First-principles data

| Formula | Symmetry | Case | Functional | Result | lab value |
|---|---|---|---|---|---|
| Cs2ThBr6 | Fm-3m | - | hybrid DFT (HSE06) | calculated min. direct gap 5.478 eV | - |
| 15R-ZnS | - | - | HISS | calculated min. direct gap 3.956 eV; relative energy E_rel (reference: P3m1 structure) 0.55 meV/atom | ZnS (zincblende, F-43m): band gap 3.8 eV (direct) |
| rhombohedral Hg3Cd5Se6Te2 | R3m, #160 | - | CAM-B3LYP | calculated min. direct gap 2.346 eV | - |
| triclinic C18H4Cl4N4S4 | P-1, #2 | at 2 gigapascals | HSEsol | calculated min. direct gap 1.882 eV; directionally averaged hole effective mass (harmonic mean) 0.963 mₑ | - |
| chalcopyrite CdGeAs2 | I-42d | -1.2% biaxial strain in the (100) plane | hybrid DFT (HSE06) | calculated min. direct gap 0.514 eV | unstrained CdGeAs2 (I-42d): band gap 0.57 eV |
| monoclinic Ga3In3S2Te4 | Cm, #8 | - | HSE06+D3(BJ) | calculated min. direct gap 1.516 eV | - |
| trigonal NiRbO6I | P312, #149 | using the KNiO6I cell parameters | PBEsol+U | calculated min. direct gap 1.890 eV | - |
| monoclinic ScSb3S3Te3 | Pm, #6 | - | GW (G0W0 from r2SCAN) | calculated min. direct gap 0.973 eV | - |
| corundum-type In2O3 | - | - | EV93 | calculated min. direct gap 1.708 eV | In2O3 (bixbyite, Ia-3): band gap 2.9 eV |
| tetragonal Cd5OTe4 | I-4m2, #119 | under uniaxial strain of -3.6% in the [001] direction | PBE0 | calculated min. direct gap 1.966 eV | - |
| monoclinic RbKS5 (rubidium potassium sulfide) | Cm, #8 | using the RbKSe5 cell parameters | hybrid DFT (HSE06) | calculated min. direct gap 2.218 eV; directionally averaged hole effective mass (harmonic mean) 0.998 mₑ | - |
| monoclinic Al4Ga2N3As3 | Cm, #8 | - | TASK | calculated min. direct gap 0.414 eV | - |